First-principles data

r²SCAN gives RbKPbBr$_{4}$ (Imma) a calculated minimum direct band gap of 3.72 eV. r²SCAN+U predicts that CdZn$_{2}$V$_{6}$O$_{12}$ (C2/c) has a mass density of 5.32 g/cm^3 and an E$_{hull}$ (compound itself excluded from the hull) of 4 meV atom⁻¹. HSE06 gives AuCl$_{3}$ (gold(III) chloride) (P2$_{1}$/c) a calculated minimum direct band gap of 2.52 eV. optB86b-vdW gives PdBrCl (P-1) a mass density of 4.87 g/cm^3 and an E$_{hull}$ (compound itself excluded from the hull) of 42 meV atom⁻¹. r²SCAN gives MgS (magnesium sulfide) (Pm-3m) an E$_{f}$ of -0.81 eV atom⁻¹. Measurements on MgS (Fm-3m) find a formation enthalpy of -79.4 kcal/mol (298 K). r²SCAN+rVV10 gives LiPbBr$_{3}$ (Cmcm) a net spin moment of 0.00 μ_B/atom. r²SCAN gives Rb$_{2}$CrAgH$_{6}$ (P-3m1) an E$_{f}$ of -0.15 eV atom⁻¹. r²SCAN predicts that ScInN2 (Pmn21) has a mass density of 5.22 g/cm^3 and a cohesive energy of 5.00 eV atom⁻¹. r²SCAN gives Mn$_{3}$Al$_{5}$ (I4/mmm) a largest local moment of 3.16 Bohr magnetons, a saturation magnetization of 0.29 T, an abs((N_↑ − N_↓)/(N_↑ + N_↓)) at E$_{F}$ of 24 % and an energetic preference for ferromagnetism over the lowest-lying alternative ordering of -41 meV per magnetic atom. r²SCAN predicts that GeSi$_{2}$As (P-3m1) has an atomic volume of 22.6 Å3/atom. PBEsol, harmonic gives chalcopyrite-type CuPN$_{2}$ a minimum PBEsol ω$_{opt}$ at Γ (< 0 if imaginary) of 120 1/cm, a PBEsol wavenumber of the highest mode at q = 0 with no LO-TO correction of 976 1/cm, a PBEsol frequency of the softest cell-doubling mode (negative values denote imaginary modes) of 97 1/cm, a largest imaginary phonon frequency from PBEsol (shown as negative, 0 if none) of 0 1/cm, a PBEsol highest phonon frequency ω$_{max}$ of 1083 1/cm and a PBEsol mean phonon frequency ⟨ω⟩ of 485 1/cm. r²SCAN+rVV10 gives Cu2FeSnS4 (I-42m) an atomic volume of 19.4 Å3/atom. Experiment gives it a volume of 19.91 Å³/atom (diffraction).